compound, space group, case, lab value, theory, remark, computed band gap [eV]
sylvite (KCl), -, -, band gap 8.7 eV, HSE06@PBE, -, 6.55
cubic Ca3PbO, Pm-3m, lattice parameters set to Ba3PbO values, -, HSE06, -, 0.00
hexagonal BN, P-6m2, -4.5% equibiaxial strain in (0001), unstrained BN (P-6m2): optical gap 6.04 eV (deep-UV cryogenic micro-photoluminescence of the exciton), GW (G0W0@PBE), -, 6.30
orthorhombic SiS2, -, -2.4% equibiaxial strain in (100), -, PBE+D3(BJ), -, 2.56
hexagonal K3Sb, P6_3/mmc, -, band gap 1.1 eV (α), GW (G0W0@PBE), -, 0.78
pyrite-type PdAs2, -, -, -, HSE03, -, 0.00
cubic Mg2Si, Fm-3m, "ε_[111] = +2%, uniaxial", "unstrained Mg2Si (antifluorite, Fm-3m): band gap 0.77 eV (0 K)", PW91, doubtful: the gap is so narrow that the bands may be crossed or inverted, 0.08
tetragonal YBi2O4Cl, P4/mmm, -, "band gap 2.5 eV (powder, diffuse reflectance)", HSE06@PBE, -, 2.37
rock-salt SrS, Fm-3m, -1.5% biaxial strain in the (001) plane, unstrained SrS (Fm-3m): band gap 4.1 eV, r²SCAN, -, 2.83
cubic BaF2, -, under 2.5 GPa pressure, BaF2 (Fm-3m) at ambient pressure: band gap 10.5 eV, PBEsol, -, 6.87
rock-salt NaF, Fm-3m, -, band gap 11.5 eV (approximate value), r²SCAN, -, 7.19
elpasolite Cs2AgBiCl6, -, under 4 GPa pressure, "Cs2AgBiCl6 (double perovskite, Fm-3m) at ambient pressure: band gap 2.77 eV", LDA, -, 1.32
α-Sn, -, "(110)-plane biaxial strain: +1.6%, cell clamped out of plane", "unstrained Sn (α, Fd-3m): band gap 0.0 eV (0 K)", PBEsol, -, 0.00
zincblende AlAs, F-43m, -, band gap 2.15 eV (300 K), PBEsol+D3(BJ), -, 1.34
CuAu-ordered Ga0.5Al0.5N, -, -, -, GW (G0W0@PBE), -, 4.31
hexagonal TiP2, P6/mmm, -, -, LDA, -, 0.00
BAs, F-43m, on the lattice of BP, "unstrained BAs (zincblende, F-43m): band gap 1.83 eV (single crystal, UV-Vis transmission)", HSE06@PBE, -, 1.67
rhombohedral NaN3, R-3m, "ε_[11-20] = +1%, uniaxial", -, HSE06@PBE, -, 5.29
trigonal ordered In0.5Al0.5P, P3m1, -, "In0.5Al0.5P (zincblende random alloy, F-43m): smallest direct gap 2.6 eV (film, low-temperature optical absorption)", LDA, -, 1.35
3R-ScCuO2, -, -, "optical gap 3.88 eV (3-layer polytype, powder, UV-vis absorption spectra)", HSE03, -, 3.36
rhombohedral GaBAsSb, R3m, -, -, HSE06@PBE, -, 1.23
ScAlN2, R-3m, -, -, PW91, -, 0.75
rhombohedral Ba2NCl, R-3m, -, -, LDA, -, 0.73
C15 ZrMo2, Fd-3m, under 5 GPa pressure, "ZrMo2 (Laves, Fd-3m) at ambient pressure: band gap 0 eV (a metal, no gap)", r²SCAN, -, 0.00